Computed values

Formula, Symmetry, System, Theory, V/N [Å3/atom], experiment
Hf3 O8 Sr2, "C2/m, #12", -, SevenNet-l3i5 (machine-learned potential), 15, -
KRbLaYTe4, P2/m, -0.8% biaxial strain in the (001) plane, HSE06, 38, -
Bi2Te3, R3m, -, GFN1-xTB (tight binding), 30, Bi2Te3 (R-3m): volume 33.95 Å³/atom (diffraction)
YInO3, R3c, -, LDA, 13, YInO3 (P63cm): volume 13.86 Å³/atom (diffraction)
Ta2C, Pnnm, -, r2SCAN+D3(BJ)+SOC, 14, "Ta2C (P-3m1): volume 13.77 Å³/atom (293 K, diffraction)"
Ag1 Rh2 Sc1, "P4/mmm, #123", -, PBEsol, 15, -
Al1 B2 N2 P1, "I-4m2, #119", -, vdW-DF2, 10, -
Ca3MgO4, Cmmm, +1.6% uniaxial strain along [001], BEEF-vdW, 13, -
C3 Mo3 Ti2 W1, "P3m1, #156", -, PBEsol, 12, -
Ca2 Ir1 Zn6, "P-3m1, #164", -, optB88-vdW, 18, -
O2 Sn1, "C2/m, #12", -, r²SCAN, 14, O2 Sn1 (P42/mnm): volume 11.92 Å³/atom (diffraction)
Ir1 La6 O12, "R-3, #148", +1.6% uniaxial strain along [0001], r2SCANh, 16, -
Ba4PoTe3, Pm-3m, +0.8% biaxial strain in the (001) plane, r²SCAN, 45, -
B3 In2 N2 Sb3, "Imm2, #44", -, LDA, 17, -
ordered In0.5Ga0.5S0.25Se0.75, "Pm, #6", -3% biaxial strain in the (001) plane, r2SCAN+D4, 25, -
Cs1 F6 Os1, "R-3m, #166", -, HSE06, 20, -
ordered Cs0.5K0.5HS, "Pm, #6", -, r2SCAN+SOC, 28, -
Ag3 As1 O4, "P-43n, #218", +3% biaxial strain in the (001) plane, PBEsol, 14, unstrained Ag3 As1 O4 (P-43n): volume 14.31 Å³/atom (diffraction)
Ag1 Ru1 Ti1 Y1, "P4mm, #99", -, r2SCAN+SOC, 19, -
Ge3 S2 Sn3 Te4, "Cm, #8", -, PET-OMat-S (machine-learned potential), 29, -
Cu2CdGeSe2S2, P1, -, r2SCANh, 21, -
Al2 Ni3 Ti2 Zn1, "P-4m2, #115", -, MACE-MPA-0 (machine-learned potential), 13, -
Ba2 Li1 O3, "Immm, #71", -, MACE-MPA-0 (machine-learned potential), 18, -
Cu2 Hf1 S4 Zn1, "I-42m, #121", -, PBEsol, 19, -
ordered Mg0.2Zn0.8O, "I-4m2, #119", -, MACE-MPA-0 (machine-learned potential), 12, -
Ga1 O4 Ta1, "Cmmm, #65", -, PBEsol, 11, -
ordered W0.25Mo0.75Te2, "Imm2, #44", -, r2SCAN+rVV10, 26, -
Au2 Sn1 Te4 Zn1, "I-4, #82", -, HSE06, 31, -
wurtzite AlP, P63mc, +2% biaxial strain in the (0001) plane, LDA, 21, -
ScTe, P63/mmc, at 3 GPa, MS2, 24, "ScTe (P63/mmc) at ambient pressure: volume 24.71 Å³/atom (293 K, diffraction)"
Al1 Ga3 N3 Sb1, "Cm, #8", -, HSE06, 14, -
CdZn3Te2Se2, Pmm2, -, HSE06, 27, -